iodine dioxide fluoride (Cc, no. 9) by r2SCAN+D3(BJ) (remark: doubtful: it relaxed to a cell whose proportions differ from the given one's by over 8%; without LO-TO splitting) → highest zone-center phonon 890 cm⁻¹
Al<sub>3</sub>In<sub>4</sub>As<sub>2</sub>Sb<sub>5</sub> (R3m, no. 160), uniaxial strain ∥ [0001]: +3%, transverse dimensions constant by MACE-MPA-0 (machine-learned potential) (remark: without LO-TO splitting) → highest zone-center phonon 295 cm⁻¹
HfRb<sub>2</sub>Cl<sub>4</sub>Br<sub>2</sub> (I4/m, no. 87) by r2SCAN meta-GGA (remark: without LO-TO splitting) → highest zone-center phonon 313 cm⁻¹
CsLiCdSe2 (I-4m2) by DFT (PBEsol) (remark: without LO-TO splitting) → highest zone-center phonon 303 cm⁻¹
MoMgN<sub>2</sub> (P6<sub>3</sub>/mmc, no. 194) by DFT (PBEsol) (remark: without LO-TO splitting) → highest zone-center phonon 781 cm⁻¹
BeSe (P42/mnm), +2% uniaxial strain along [001] by PET-MAD-S 1.6 (machine-learned potential) (remark: without LO-TO splitting) → highest zone-center phonon 555 cm⁻¹; vs experiment: BeSe (F-43m): highest zone-centre phonon 501 cm⁻¹ (film, Raman scattering)
Al<sub>3</sub>NiRu<sub>2</sub> (P4/mmm, no. 123) by r2SCAN meta-GGA (remark: without LO-TO splitting) → highest zone-center phonon 366 cm⁻¹
AgSc2AsSe2 (I-4m2), +1% uniaxial strain along [100] by r2SCAN meta-GGA (remark: without LO-TO splitting) → highest zone-center phonon 274 cm⁻¹
Hg2CuTi-type CoTi<sub>2</sub>Si, cell parameters taken from Ti<sub>2</sub>CoGa by SevenNet-l3i5 (machine-learned potential) (remark: without LO-TO splitting) → highest zone-center phonon 324 cm⁻¹
AgMgTi<sub>4</sub>Zr<sub>6</sub> (I4/mmm, no. 139) by DFT (PBEsol) (remark: without LO-TO splitting) → highest zone-center phonon 268 cm⁻¹
YNbSe4 (C2/c), +2% biaxial strain in the (010) plane, other dimensions held by PET-MAD-S 1.6 (machine-learned potential) (remark: without LO-TO splitting) → highest zone-center phonon 281 cm⁻¹
Y<sub>4</sub>Se<sub>3</sub>S (Pm-3m, no. 221) by DFT (PBEsol) (remark: without LO-TO splitting) → highest zone-center phonon 241 cm⁻¹
Fe<sub>2</sub>YGeSi (I4mm, no. 107) by DFT (PBEsol) (remark: without LO-TO splitting) → highest zone-center phonon 432 cm⁻¹
PtRb<sub>2</sub>O<sub>2</sub> (Immm, no. 71) by DFT (PBEsol) (remark: without LO-TO splitting) → highest zone-center phonon 530 cm⁻¹
SrPtO3 (Imma), +2% biaxial strain in the (100) plane by DFT (PBEsol) (remark: without LO-TO splitting) → highest zone-center phonon 602 cm⁻¹
Zn<sub>5</sub>S<sub>2</sub>Se<sub>3</sub> (Imm2, no. 44), uniaxial strain ∥ [010]: +2.4%, transverse dimensions constant by r2SCAN meta-GGA (remark: without LO-TO splitting) → highest zone-center phonon 312 cm⁻¹
CdHgS2 (I-42d), +1% biaxial strain in the (100) plane by Stillinger-Weber (force field) (remark: without LO-TO splitting) → highest zone-center phonon 365 cm⁻¹
SnY<sub>6</sub>SiC<sub>2</sub> (Fm-3m, no. 225) by DFT (PBEsol) (remark: without LO-TO splitting) → highest zone-center phonon 504 cm⁻¹
NBrCl (P-1), +2.4% biaxial strain in the (100) plane by r2SCAN+D3(BJ) (remark: without LO-TO splitting) → highest zone-center phonon 2407 cm⁻¹
Ir<sub>2</sub>CaBP (I4mm, no. 107) by DFT (PBEsol) (remark: without LO-TO splitting) → highest zone-center phonon 443 cm⁻¹
ReCaF<sub>6</sub> (R-3, no. 148), biaxial ε<sub>∥</sub> = -1%, (11-20) plane by PET-OMat-S (machine-learned potential) (remark: without LO-TO splitting) → highest zone-center phonon 632 cm⁻¹
Rb2HfCl2I4 (C2/m), -0.5% uniaxial strain along [100] by r2SCAN meta-GGA (remark: without LO-TO splitting) → highest zone-center phonon 292 cm⁻¹
delta′-dititanium nitride (I4<sub>1</sub>/amd, no. 141), biaxial ε<sub>∥</sub> = -3%, (100) plane by DFT-LDA (remark: without LO-TO splitting) → highest zone-center phonon 751 cm⁻¹
GaCdPdBa (R3m, no. 160), uniaxial strain ∥ [0001]: +2%, transverse dimensions constant by r2SCAN meta-GGA (remark: without LO-TO splitting) → highest zone-center phonon 164 cm⁻¹